KHg (P-1): calculated and measured properties

Band gap: lab: 0 eV (a metal, no gap) | calculated: r2SCAN meta-GGA 0.00 eV; GGA-PBEsol 0.00 eV; GGA-PBE 0.00 eV
Volume: lab: 36.73 Å³/atom (diffraction) | calculated: MACE-MPA-0 (machine-learned potential) 39.83 Å³/atom; GGA-PBEsol 35.83 Å³/atom; r2SCAN meta-GGA 37.41 Å³/atom
Formation energy: lab: -13.4 kcal/mol, or -0.291 eV/atom (formation enthalpy, triclinic, 298 K) | calculated: r2SCAN meta-GGA -0.266 eV/atom